Calculated properties

With DFT (PBE), we obtain for Pd$_{2}$HgAg (C2/m) ((010) in-plane biaxial strain of -1%) an average volume per atom of 17.2 A^3/atom.

In the lab, unstrained Ba2CuTeO6 (I4/m) shows a volume of 13.50 Å³/atom (diffraction). Calculations on Ba₂CuTeO₆ (I4/mmm) ((110) in-plane biaxial strain of +1%) with DFT (PBEsol) yield an average volume per atom of 13.4 A^3/atom.

With PW91, we obtain for wurtzite GaSb (P63mc) an average volume per atom of 30.3 A^3/atom.

With DFT (PBE), we obtain for WTiSe$_{2}$Te$_{2}$ (P3m1) an electronic density of states near the Fermi level (within about 0.2 eV) of 0.416 states/eV per atom.